DFT results

## GeSi$_{2}$ in I4$_{1}$/amd, tetragonal, under biaxial strain of +1.6% in the (001) plane
GFN1-xTB (tight binding) results
E$_{strained}$ − E$_{unstrained}$: 4.141 meV per atom
⟨σ$_{∥}$⟩ (tension positive): 1.789 GPa

## AlB2P2As in I-4m2
AM05 results
remark: doubtful
m$_{e}$*: 0.38 mₑ

## ScGe in P2$_{1}$/m, monoclinic
vdW-DF2 results
average volume per atom: 21 Å³/atom

## ordered Hf$_{0.5}$Ti$_{0.5}$O$_{2}$ in Pmn2$_{1}$, orthorhombic
PET-OMAD-S (machine-learned potential) results
average volume per atom: 9 Å³/atom

## FeIr$_{2}$Cd$_{3}$ in P4/mmm, tetragonal
HSE06 results
remark: not the ground state
formation energy per atom: 0.2 eV atom⁻¹

## WTiMo2Te8 in Pmm2, at 1.5 GPa
rVV10 results
remark: without LO-TO splitting
maximum zone-center phonon frequency (no LO-TO splitting): 273 cm-1

## Zr$_{2}$TaNb$_{5}$O$_{12}$ in P1, triclinic
PBEsol results
average volume per atom: 14 Å³/atom

## Au2CdSiSeS2Te in Cm
PBEsol results
remark: doubtful: it relaxed to a cell whose proportions differ from the given one's by over 8%
compression modulus: 43 GPa

## LaNbS$_{4}$ in P2/c, monoclinic
r²SCAN+D3(BJ) results
remark: doubtful
harmonic mean of the directional hole effective masses: 0.619 mₑ

## CoNi$_{3}$Cu$_{8}$ in P$\bar{3}$m1, trigonal
PET-OMat-S (machine-learned potential) results
Hill shear modulus: 65.52 GPa
VRH-averaged elastic modulus E: 173.1 GPa
elastic stiffness c11: 276.4 GPa
elastic stiffness c12: 117.1 GPa
elastic stiffness c13: 92.97 GPa
elastic stiffness c33: 288.6 GPa

## Ag$_{2}$CdSiS$_{4}$ in Pmn2$_{1}$, orthorhombic
PBEsol results
average volume per atom: 21 Å³/atom

## Cd$_{2}$HgSeTe$_{2}$ in Cm, monoclinic
r2SCAN results
average of the 4 shortest interatomic distances from the Hg site: 2.799 angstrom

## MgZn3O4 in Cmmm, -3.6% uniaxial strain along [100], other dimensions held
PET-MAD-S 1.6 (machine-learned potential) results
E$_{strained}$ − E$_{unstrained}$: 12.95 meV per atom
longitudinal stress in uniaxial tension (+) or compression (−): -12.39 GPa

## NbTiCN in P$\bar{6}$m2, hexagonal
PBEsol results
average volume per atom: 11 Å³/atom

## CaZrIr$_{2}$ in P4/mmm, tetragonal, biaxially strained by -4.5% in the (001) plane, cell otherwise fixed
LDA results
DOS within ~0.2 eV of E$_{F}$: 0.336 states/eV per atom

## Ba5SSe4 in Immm, +0.8% uniaxial strain along [010]
PET-OMat-S (machine-learned potential) results
average volume per atom: 37 Å³/atom

## LaRu$_{2}$SiAs in I4mm, tetragonal, under 2 GPa pressure
HSE06 results
remark: without LO-TO splitting
maximum zone-center phonon frequency (no LO-TO splitting): 383 cm-1

## Ca$_{2}$MgTe$_{3}$ in Immm, orthorhombic
LDA results
computed band gap: 1.4 eV

## TaTiGe$_{2}$Si$_{2}$ in C2, monoclinic, in the ZrTiGe$_{2}$Si$_{2}$ lattice
AM05 results
DOS within ~0.2 eV of E$_{F}$: 0.343 states/eV per atom

## Li$_{2}$InGaSe$_{4}$ in I$\bar{4}$, tetragonal, under 1.5 GPa pressure
r2SCAN results
relative volume variation: -3.695 %

## SrSb$_{2}$SnO$_{6}$ in R3, rhombohedral, +4.5% axial strain along [0001] at fixed cross-section
GW (G₀W₀@r²SCAN) results
computed minimum direct band gap: 4.944 eV

## TiMo7 in P4/mmm
N12 results
DOS within ~0.2 eV of E$_{F}$: 0.533 states/eV per atom

## Sc3VO4Br4 in Fmm2
r²SCAN+D3(BJ) results
ρ: 4.017 g/cm^3
mean nearest-neighbour distance: 2.217 angstrom
lattice parameter a: 7.037 angstrom
length of lattice vector b: 7.774 angstrom
cell parameter along the c axis: 17.21 angstrom
average distance from Sc to its 4 nearest neighbors: 2.097 angstrom

## lonsdaleite-type Sn, under biaxial strain of -0.5% in the (0001) plane
r2SCAN results
out-of-plane strain normal to (0001): 0.214 %

## TaW4 in R-3m
OFR2 results
DOS within ~0.2 eV of E$_{F}$: 0.380 states/eV per atom

## CuAl2-type Ta2Ni in I4/mcm, +3% biaxial strain in the (001) plane
HSE06 results
DOS within ~0.2 eV of E$_{F}$: 0.693 states/eV per atom
E$_{strained}$ − E$_{unstrained}$: 37.16 meV per atom
⟨σ$_{∥}$⟩ (tension positive): 12.23 GPa

## Al$_{4}$HfTiO$_{10}$ in Amm2, orthorhombic
MACE-MPA-0 (machine-learned potential) results
frequency of the lowest Γ-point optical mode (negative values denote imaginary frequencies): 113.5 cm-1

## Ni$_{2}$In$_{3}$ in P$\bar{3}$m1, trigonal, under biaxial strain of +2% in the (11$\bar{2}$0) plane
PBEsol results
average volume per atom: 18 Å³/atom
lab value: unstrained Ni2In3 (P-3m1): volume = 17.65 Å³/atom (diffraction)

## IrWO$_{4}$ in I4$_{1}$md, tetragonal
PBEsol results
Poisson's ratio (Voigt–Reuss–Hill average): 0.367
aggregate compressional wave velocity V$_{P}$: 5.875 km s⁻¹
aggregate shear-wave velocity V$_{S}$: 2.693 km s⁻¹
θ$_{D}$ from elastic constants: 406.6 K

## WMo2 in P4/mmm
PBEsol results
DOS within ~0.2 eV of E$_{F}$: 0.542 states/eV per atom
Drude ħω_p (rms average over x, y and z): 7.950 eV
ω$_{p}$ (basal plane): 7.970 eV
Drude plasma energy ħω_p along the c axis: 7.910 eV
(ρλ)_avg over directions: 6.662 10⁻¹⁶ Ω m²
bulk resistivity × MFP, basal plane: 6.716 10⁻¹⁶ Ω m²

## ScPd$_{2}$Al$_{3}$ in P6/mmm, hexagonal
PBEsol results
elastic stiffness c33: 286.5 GPa
elastic stiffness c44: 71.75 GPa
Poisson's ratio (Voigt–Reuss–Hill average): 0.264
aggregate compressional wave velocity V$_{P}$: 6.238 km s⁻¹
aggregate shear-wave velocity V$_{S}$: 3.534 km s⁻¹
θ$_{D}$ from elastic constants: 460.6 K

## HfNbNi in Ima2, orthorhombic
vdW-DF3-opt2 results
DOS within ~0.2 eV of E$_{F}$: 1.002 states/eV per atom